optB88-vdW gives Cu4InGa3O8 in P-3m1 (+2% biaxial strain in the (10-10) plane) (remark: doubtful) a hole mass (harmonic mean over directions) of 2.775 m_e.
GGA-PBE predicts that AuS in Fm-3m has a volume of 18 Å³ per atom.
SevenNet-l3i5 (machine-learned potential) gives CrFeNi2 in Pmmm (+0.8% biaxial strain in the (001) plane) an energy relative to the unstrained cell of 1.555 meV/atom and a mean in-plane stress, positive in tension of 2.813 GPa.
AM05 predicts that In3Ga3AlSb7 in R3m (-3% uniaxial strain along [0001], other dimensions held) (remark: doubtful: the gap is so narrow that the bands may be crossed or inverted) has a computed smallest direct gap of 0.046 eV.
GGA-PBE gives Ba2Mn2Sb3Bi in Immm a computed band gap of 0.0 eV.
MEAM (force field) gives wurtzite SiC (started as wurtzite) an energy relative to the R3m structure of -378.6 meV/atom.
SCAN gives AlB2-type NbB2 in P6/mmm a volume of 9 Å³ per atom.
GGA-PBEsol gives AgAl in P-6m2 a volume of 16 Å³ per atom. In experiments on AgAl (R-3m), the volume is 17.18 Å³/atom (diffraction).